Computed values

Task: estimate the r²SCAN result for the point defect Sb_Zr in ZrSeF2 (space group P4/mmm, No. 123) (1 out of 8) (remark: doubtful: the moment doesn't fit the electron count, so bands are partly filled on this k-mesh).
Answer: M_tot per cell 0.574 μB and largest on-site spin moment 0.139 μB

In experiments on BN (P-6m2), the optical gap is 5.83 eV (film, 1 layer, UV-vis absorption).
Q: What does HSE06 give for a two-dimensional (2D) nanosheet of BN (space group P-6m2, No. 187) (layer number N = 1)?
A: The theoretical bandgap is 5.64 eV.

Task: estimate the HSEsol result for the (001) surface of SnOS (space group P213) (5.7 Å film).
Answer: electron affinity 5.37 eV

Experiment gives HgSe (F-43m) an ionisation energy of 5.8 eV (photoelectric threshold).
Task: estimate the r2SCAN+D3(BJ) result for the (110) facet of tiemannite (HgSe) (d_slab = 8.8 Å).
Answer: E_vac − E_VBM 5.49 eV

Task: estimate the HSE06@PBE result for the (010) facet of Ga3AlP2As2 (space group Cm, No. 8) (d_slab = 9.9 Å).
Answer: electron affinity 4.05 eV

Q: What does PBEsol give for the point defect Cl_N in rocksalt TiN (space group Fm-3m, No. 225) (1 out of 16)?
A: The near-Fermi-level density of states (DOS, window half-width ≈ 0.4 eV) is 0.400 states/eV per atom.

Task: estimate the LDA result for the (10-10) facet of wurtzite MgTe (space group P63mc, No. 186) (d_slab = 15.8 Å).
Answer: E_vac − E_VBM 6.01 eV

Task: estimate the rigid-ion Morse (force field) result for the (001) surface of SrMgO2 (space group Pnma) (11.4 Å film).
Answer: specific surface energy 1.15 J/m^2

Q: What does PBEsol give for a neutral Te vacancy (site 1 of 2) in Zn6Te5Se (space group P31m) (36-atom cell, from the pure elements)?
A: The E_f is 3.10 eV.

Task: estimate the SevenNet-0 (machine-learned potential) result for the (100) surface of KAg2AsO4 (space group I-42m) (11.8 Å film).
Answer: specific surface energy 0.25 J/m^2

Task: estimate the AM05 result for the (001) facet of MgAl4 (space group C2/m, No. 12) (d_slab = 18.7 Å) (remark: doubtful: it includes the strain energy of another functional's geometry).
Answer: specific surface energy 1.26 J/m^2

Q: What does PBE+D2 give for Sn2SeS (space group P4/mmm, No. 123) (remark: doubtful: it includes the strain energy of another functional's geometry)?
A: The mixing energy relative to SnSe and SnS in the Fm-3m structure is 15.14 meV/atom.

Task: estimate the HSE06+D3(BJ) result for the point defect Cl_Br in SrHBr (space group P4/nmm, No. 129) (1 out of 16).
Answer: theoretical largest gap near EF 4.828 eV and theoretical energy gap between occupied and unoccupied states 4.828 eV

Q: What does PBE give for the point defect Zr_Nb in ScNbO4 (space group Pmc21, No. 26) (1 out of 4)?
A: The substitutional energy is 0.21 eV.

Q: What does MACE-MPA-0+D3(BJ) (machine-learned potential) give for a sheet of SnPt2S3Se3 (space group Cm) (1 layer)?
A: The formation enthalpy is -0.30 eV per atom.

Task: estimate the PBE result for the (0001) surface of GaAlO3 (space group R-3) (4.5 Å film).
Answer: specific surface energy 1.00 J/m^2

Q: What does PBE give for the point defect Ge_i[0] in SnSi3Ge4 (space group I-42m, No. 121) (supercell of 32 atoms)?
A: The theoretical energy gap between occupied and unoccupied states is 0.000 eV.

Q: What does vdW-DF-cx give for Sr2HfTiO6 (space group Fm-3m, No. 225) (remark: doubtful: the cell and its end members may not have kept one structure)?
A: The mixing energy relative to SrTiO3 and SrHfO3 in the Pm-3m structure is 5.236 meV/atom.

Task: estimate the WC result for the (110) facet of RhCoAl2 (space group P4/mmm, No. 123) (d_slab = 4.2 Å) (remark: doubtful: it includes the strain energy of another functional's geometry).
Answer: specific surface energy 2.39 J/m^2

Q: What does SevenNet-0 (machine-learned potential) give for Na2CuW2O8 (space group P-1, No. 2)?
A: The Voigt–Reuss–Hill shear modulus is 25.97 GPa, the Young's modulus (Voigt–Reuss–Hill average) is 67.47 GPa, the largest normal-mode wavenumber at the simulation cell's Brillouin-zone center is 804.7 cm-1, the Hill-averaged Poisson ratio is 0.299, the longitudinal wave speed cL in a polycrystal is 3.882 km/s and the S-wave velocity of the polycrystalline material is 2.079 km/s.

Task: estimate the PBEsol result for the point defect V_Si[0] (site 3 of 4) in SiO2 (space group P1, No. 1) (supercell of 24 atoms).
Answer: M_tot per cell 2 μB and largest on-site spin moment 0.609 μB

Task: estimate the LDA result for the (11-20) facet of HfNbCN (space group R3m, No. 160) (d_slab = 7.9 Å).
Answer: work function φ 3.75 eV

Task: estimate the PBE result for BaZrFe4P4 (space group C2/m, No. 12) (remark: without LO-TO splitting).
Answer: maximum zone-center phonon frequency (no LO-TO splitting) 427 cm-1

Q: What does PBE give for Re substituting for Mo in a sheet of MoS2 (25% Re)?
A: The work function φ is 3.98 eV.

Task: estimate the AM05 result for the (110) facet of VNiSi (space group F-43m, No. 216) (d_slab = 5.7 Å).
Answer: magnetic moment 0.08 μ_B/atom

Task: estimate the revPBE result for the (0001) facet of Cu2Al3 (space group P-3m1, No. 164) (d_slab = 5.1 Å) (remark: doubtful: it includes the strain energy of another functional's geometry).
Answer: specific surface energy 1.01 J/m^2

Q: What does PBE give for Rb4PdPtCl8 (space group I4/mmm) (remark: doubtful: it includes the strain energy of another functional's geometry)?
A: The mixing energy relative to Rb2PtCl4 and Rb2PdCl4 in the P4/mmm structure is -0.363 meV/atom.

Task: estimate the HSEsol result for the point defect Al_Zn in MgZnSiO4 (space group I212121, No. 24) (1 out of 4) (remark: doubtful).
Answer: M_tot per cell 0.000 μB and largest on-site spin moment 0.000 μB

Task: estimate the PBE0@PBE result for a two-dimensional (2D) nanosheet of InGaSe2 (space group P-3m1, No. 164) (3 monolayers).
Answer: theoretical direct band gap 2.098 eV

Measurements on Si3N4 (P63/m) find an electronic permittivity of 4. Measurements on Si3N4 (phase not stated) find a refractive index of 2.04 (at 500 nm, 298 K).
Task: estimate the PBEsol result for willemite-II Si3N4 (space group I-43d).
Answer: relative permittivity εr (electronic contribution, averaged over directions) 4.732, zero-frequency electronic refractive index (directional average) 2.175 and double refraction (ne − no) 0.000

Q: What does r²SCAN give for RbKS3 (space group Cmc21, No. 36)?
A: The length of lattice vector a is 7.518 Å, the length of lattice vector b is 10.02 Å, the c-axis lattice parameter is 7.634 Å, the ρ_calc is 2.549 g/cm3, the mean nearest-neighbour distance is 2.544 Å and the shortest nearest-neighbor distance is 2.083 Å.

Task: estimate the r2SCAN+D3(BJ) result for a two-dimensional (2D) nanosheet of W2MoS6 (space group Cm, No. 8) (layer number N = 1).
Answer: formation enthalpy -0.93 eV per atom